Calculated properties

Pb₂NbZrO₆ (space group P4/mmm) was studied in DFT (PBE), where its lattice constant a equals 4.136 Å, its lattice constant c equals 8.280 Å, its density equals 8.142 g/cm³, its mean distance to the nearest neighbour equals 2.223 Å, its shortest distance from Pb to its first shell of neighbours equals 2.922 Å and its longest distance from Pb to its first shell of neighbours equals 2.930 Å. MnCo (space group P-6m2) was studied in DFT (r2SCAN), where its lattice constant a equals 2.441 Å, its lattice constant c equals 3.915 Å, its density equals 9.361 g/cm³, its mean distance to the nearest neighbour equals 2.412 Å, its shortest distance from Mn to its first shell of neighbours equals 2.412 Å and its longest distance from Mn to its first shell of neighbours equals 2.441 Å. Within DFT (PBEsol), Fe₂CoNi₂ (space group I4mm) is found to have a lattice constant a of 2.906 Å, a lattice constant c of 12.93 Å, a density of 8.761 g/cm³ and a mean distance to the nearest neighbour of 2.394 Å. Within r2SCAN+D3(BJ), Mo₃ReS₈ (space group P6̄m2) (-1.2% isotropic strain within the (0001) plane) is found to have a lattice constant a of 3.141 Å, a lattice constant c of 24.59 Å, a density of 5.773 g/cm³, a mean distance to the nearest neighbour of 2.393 Å, a shortest distance from Re to its first shell of neighbours of 2.388 Å and a longest distance from Re to its first shell of neighbours of 2.388 Å. Within DFT (PBEsol), BaZr₃O₆ (space group R32) (10 GPa) is found to have a lattice constant a of 5.898 Å, a lattice constant c of 12.77 Å, a density of 6.566 g/cm³, a mean distance to the nearest neighbour of 2.096 Å, a shortest distance from O to its first shell of neighbours of 2.019 Å and a longest distance from O to its first shell of neighbours of 2.223 Å. Within DFT (PBE), Sn₇Si₅ (space group P3m1) (-2% isotropic strain within the (0001) plane) is found to have a lattice constant a of 4.262 Å, a lattice constant c of 21.79 Å, a density of 4.707 g/cm³, a mean distance to the nearest neighbour of 2.593 Å, a shortest distance from Si to its first shell of neighbours of 2.368 Å and a longest distance from Si to its first shell of neighbours of 2.634 Å. Within DFT (PBEsol), CPb₃ (space group Pm) (ε_[100] = -3.6%, uniaxial) is found to have a lattice constant a of 7.671 Å, a lattice constant b of 3.558 Å, a lattice constant c of 12.37 Å, a density of 9.367 g/cm³, a mean distance to the nearest neighbour of 2.483 Å and a shortest distance from C to its first shell of neighbours of 1.286 Å. Within DFT (PBEsol), NaAsSe₂ (space group R3̄m) is found to have a lattice constant a of 3.881 Å, a lattice constant c of 20.84 Å, a density of 4.689 g/cm³ and a mean distance to the nearest neighbour of 2.769 Å. Within DFT (PBE), Ca2HfZrS6 (space group R3) is found to have a lattice constant a of 6.798 Å, a lattice constant c of 17.93 Å, a density of 3.765 g/cm³, a mean distance to the nearest neighbour of 2.604 Å, a shortest distance from Ca to its first shell of neighbours of 2.731 Å and a longest distance from Ca to its first shell of neighbours of 2.919 Å. Pb₃Se₂Te (space group C2/m) (-1% isotropic strain within the (001) plane) was studied in DFT-LDA, where its lattice constant a equals 18.80 Å, its lattice constant b equals 4.309 Å, its lattice constant c equals 8.758 Å, its density equals 8.705 g/cm³, its mean distance to the nearest neighbour equals 3.022 Å and its shortest distance from Te to its first shell of neighbours equals 3.115 Å. Co₃Ni₅B₄ (space group Amm2) (-1% isotropic strain within the (001) plane) was studied in DFT (PBE), where its lattice constant a equals 4.193 Å, its lattice constant b equals 6.959 Å, its lattice constant c equals 7.098 Å, its density equals 8.234 g/cm³, its mean distance to the nearest neighbour equals 2.069 Å and its shortest distance from B to its first shell of neighbours equals 1.957 Å. Within DFT (PBEsol), Fe₂CoNi₅ (space group Pmmm) (-0.8% isotropic strain within the (100) plane) is found to have a lattice constant a of 3.501 Å, a lattice constant b of 3.496 Å, a lattice constant c of 6.877 Å, a density of 9.156 g/cm³, a mean distance to the nearest neighbour of 2.447 Å and a shortest distance from Fe to its first shell of neighbours of 2.440 Å. ordered InP₀.₄Sb₀.₆ (space group Imm2) was studied in DFT (r2SCAN), where its lattice constant a equals 4.455 Å, its lattice constant b equals 22.23 Å, its lattice constant c equals 6.280 Å, its density equals 5.348 g/cm³, its mean distance to the nearest neighbour equals 2.649 Å and its shortest distance from P to its first shell of neighbours equals 2.560 Å. Within DFT (PBEsol), ordered W₀.₅Mo₀.₅O₃ (space group Amm2) (-2% isotropic strain within the (001) plane) is found to have a lattice constant a of 7.244 Å, a lattice constant b of 5.377 Å, a lattice constant c of 5.635 Å, a density of 5.686 g/cm³, a mean distance to the nearest neighbour of 1.777 Å and a shortest distance from Mo to its first shell of neighbours of 1.730 Å. BaAg₂TiSe₄ (space group I222) (+2% isotropic strain within the (001) plane) was studied in DFT (PBEsol), where its lattice constant a equals 6.746 Å, its lattice constant b equals 7.638 Å, its lattice constant c equals 8.238 Å, its density equals 5.609 g/cm³, its mean distance to the nearest neighbour equals 2.559 Å and its shortest distance from Se to its first shell of neighbours equals 2.406 Å. Within DFT (PBE), ordered Si₀.₅Ge₀.₅ (space group Cm) (+2% isotropic strain within the (001) plane) is found to have a lattice constant a of 17.63 Å, a lattice constant b of 4.051 Å, a lattice constant c of 7.883 Å, a density of 3.666 g/cm³, a mean distance to the nearest neighbour of 2.428 Å and a shortest distance from Si to its first shell of neighbours of 2.394 Å. Within DFT (PBE), BaAg₂ZrTe₄ (space group Cmm2) is found to have a lattice constant a of 8.818 Å, a lattice constant b of 10.61 Å, a lattice constant c of 6.083 Å, a density of 5.569 g/cm³, a mean distance to the nearest neighbour of 2.847 Å and a shortest distance from Zr to its first shell of neighbours of 2.731 Å. Within DFT (PBEsol), CuInAl (space group Fmmm) is found to have a lattice constant a of 5.077 Å, a lattice constant b of 8.851 Å, a lattice constant c of 9.030 Å, a density of 6.723 g/cm³ and a mean distance to the nearest neighbour of 2.637 Å. Ta₃VO₁₀ (space group Pm) (12 GPa) was studied in DFT-LDA, where its lattice constant a equals 6.229 Å, its lattice constant b equals 3.587 Å, its lattice constant c equals 7.378 Å, its density equals 7.643 g/cm³, its mean distance to the nearest neighbour equals 1.844 Å and its shortest distance from V to its first shell of neighbours equals 1.671 Å. Within PBE+U, ordered Cs₀.₅K₁.₅CrF₆ (space group P4̄m2) is found to have a lattice constant a of 6.175 Å and a lattice constant c of 8.436 Å. Within DFT (PBE), TiMoNb₃Ru₅ (space group Pm) (ε_[100] = +2%, uniaxial) is found to have a lattice constant a of 7.043 Å, a lattice constant b of 3.030 Å, a lattice constant c of 7.357 Å, a density of 9.872 g/cm³, a mean distance to the nearest neighbour of 2.636 Å and a shortest distance from Mo to its first shell of neighbours of 2.558 Å. Within rev-vdW-DF2, FeNbTe₄ (space group P2/m) is found to have a lattice constant a of 6.159 Å, a lattice constant b of 3.656 Å, a lattice constant c of 6.783 Å, a density of 7.166 g/cm³, a mean distance to the nearest neighbour of 2.649 Å and a β of the conventional cell of 90.67 °. Within DFT (PBE), RhSi (space group P2₁/c) (ε_[001] = -1.2%, uniaxial) is found to have a lattice constant a of 4.630 Å, a lattice constant b of 4.624 Å, a lattice constant c of 5.569 Å, a density of 8.061 g/cm³, a mean distance to the nearest neighbour of 2.420 Å and a shortest distance from Si to its first shell of neighbours of 2.420 Å. Experimentally, RhSi (P21/c) has a = 4.588, b = 4.568, c = 5.535 Å (on the paper's own axes). Experimentally, unstrained RhSi (B20, P213) has a density of 8.5 g/cm³ (X-ray density). VWO₅ (space group Pmm2) (+3% isotropic strain within the (001) plane) was studied in DFT (PBE), where its lattice constant a equals 3.957 Å, its lattice constant b equals 12.66 Å, its lattice constant c equals 3.803 Å, its density equals 5.486 g/cm³, its mean distance to the nearest neighbour equals 1.851 Å and its shortest distance from V to its first shell of neighbours equals 1.647 Å.